{"formula": "trigonal WNbS2Te2", "sg": "P3m1", "xc": "rVV10", "volume [Å³/atom]": 23}
{"formula": "orthorhombic TiVCo2Si2", "sg": "Pmc21", "case": "uniaxial strain ∥ [001]: +2.4%", "xc": "PBE", "lattice constant a [Å]": 3.596, "lattice constant b [Å]": 6.846, "lattice constant c [Å]": 6.168, "density [g/cm³]": 5.969, "mean distance to the nearest neighbour [Å]": 2.359, "shortest distance from Co to its first shell of neighbours [Å]": 2.240}
{"formula": "PdTaNbSe6", "sg": "Cm", "case": "+1.5% biaxial strain in the (001) plane", "xc": "rVV10", "density of states within about 0.2 eV of the Fermi level [states/eV per atom]": 0.165, "energy relative to the unstrained cell [meV/atom]": 3.115, "mean in-plane stress, positive in tension [GPa]": 1.385}
{"formula": "Be4CuAl", "sg": "F-43m", "case": "-3% biaxial strain in the (110) plane", "xc": "CHGNet 0.3.0 (machine-learned potential)", "energy relative to the unstrained cell [meV/atom]": 9.415, "mean in-plane stress, positive in tension [GPa]": -4.956}
{"formula": "tetragonal CsMnP", "sg": "P4/nmm", "case": "AFM, alternating (110) planes", "xc": "PBE", "density of states within about 0.4 eV of the Fermi level [states/eV per atom]": 0.413, "largest spin moment on one atom [μB]": 3.767, "experiment": "CsMnP (P4/nmm): ordered moment = 3.55 μB (powder, for Mn, 5 K, neutron diffraction)"}
{"formula": "wurtzite AlN", "xc": "LDA", "volume [Å³/atom]": 10, "experiment": "volume = 10.43 Å³/atom (diffraction)"}
{"formula": "monoclinic InAl2BN4", "sg": "Pm", "xc": "PET-OMat-S (machine-learned potential)", "volume [Å³/atom]": 11}
{"formula": "Sn3Se2Te", "sg": "Immm", "xc": "PET-MAD-S 1.6 (machine-learned potential)", "lowest optical phonon at the zone centre (negative if imaginary) [cm⁻¹]": -67.21}
{"formula": "monoclinic ZrTiCl8", "sg": "P2", "case": "(001) biaxial strain, ε∥ = +1.5%, ε⊥ = 0", "xc": "r²SCAN+D3(BJ)", "mean distance to the nearest neighbour [Å]": 2.327, "shortest distance from Ti to its first shell of neighbours [Å]": 2.181, "longest distance from Ti to its first shell of neighbours [Å]": 2.574}
{"formula": "NaNbS3", "sg": "R3c", "xc": "r²SCAN", "remark": "doubtful", "mean electron effective mass [m_e]": 0.57}
{"formula": "Cd5HgSe5Te", "sg": "P3m1", "xc": "PBEsol", "volume [Å³/atom]": 29}
{"formula": "SnGeSi2O8", "sg": "Imm2", "case": "-2% biaxial strain in the (001) plane", "xc": "PBEsol", "longest distance from O to its first shell of neighbours [Å]": 2.017, "strain normal to the (001) plane [%]": 1.246}
{"formula": "cubic MnAuNiIn", "sg": "P-43m", "xc": "PBE", "remark": "doubtful: it includes the strain energy of another functional's geometry", "energy relative to the F-43m order [meV/atom]": 5.946}
{"formula": "hexagonal Cd", "sg": "P6/mmm", "xc": "SCAN", "density of states within about 0.2 eV of the Fermi level [states/eV per atom]": 0.381}
{"formula": "chalcopyrite AgInS2", "xc": "r²SCAN", "volume [Å³/atom]": 25, "experiment": "volume = 24.16 Å³/atom (diffraction)"}
{"formula": "IrCo", "sg": "R-3m", "case": "+1% biaxial strain in the (0001) plane", "xc": "MACE-MPA-0 (machine-learned potential)", "energy relative to the unstrained cell [meV/atom]": 5.465, "mean in-plane stress, positive in tension [GPa]": 6.552}